Simulation summary

1. CaLa2Te4 (I-42d): r2SCAN+rVV10 magnetic moment 0.0 μB per atom
2. AgNO3 (R-3c, no. 167): HSE06 calculated band gap 3.6 eV
3. Fe13Pt3 (Pm-3m, no. 221): r2SCAN shear modulus 74 GPa, elastic modulus 197 GPa
4. Hf3ZrN (Cm, no. 8): r2SCAN elongation of the Wulff shape 1.06, equilibrium crystal shape (ECS) flatness 1.06, percentage area of the main crystallographic form in the equilibrium habit 18 %, Wulff-averaged surface energy 2.081 J/m^2, 5 nm particle formation energy -0.500 eV atom⁻¹, equilibrium morphology sphericity 0.95
5. Cu8TiSn3S12 (P1, no. 1): B3LYP ΔEf -0.6 eV atom⁻¹
6. 3R-NbS2 (R3m): rev-vdW-DF2 atomic volume 19 Å³ per atom
7. VBe16Sn7Ge8As32 (P-4): r2SCAN magnetic moment 0.0 μB per atom
8. Hf3Al2N (P4132): r2SCAN bulk modulus B 159 GPa
9. Cu3AlSe4 (I-42m, no. 121): r2SCAN calculated band gap 0.0 eV
10. Mg7GeSb8F40 (P1, no. 1): r2SCAN atomic volume 14 Å³ per atom
11. Na4PbO4 (P-1), (011) surface: r2SCAN+rVV10 γ_surf 0.6 J/m^2
12. In2TiO5 (Pnma, no. 62): r2SCAN+rVV10 atomic volume 12 Å³ per atom
13. La24In7SbO48(11-1) surface (Cm, no. 8): r2SCAN γ_surf 0.9 J/m^2
14. Ag2Nb4O11 (Cc, no. 9): HSE06 calculated Eg^dir 3.65 eV; vs measured: Ag2Nb4O11 (R3c): smallest direct gap = 3.3 eV (powder, UV-visible diffuse reflectance)
15. MgZrN2 (I41/amd), neutral N vacancy: r2SCAN with the RPA's correction RPA-corrected E_f(VX) for the most electronegative element X 3.18 eV
16. SbS (Pbcn, no. 60): HSE06 calculated band gap 1.1 eV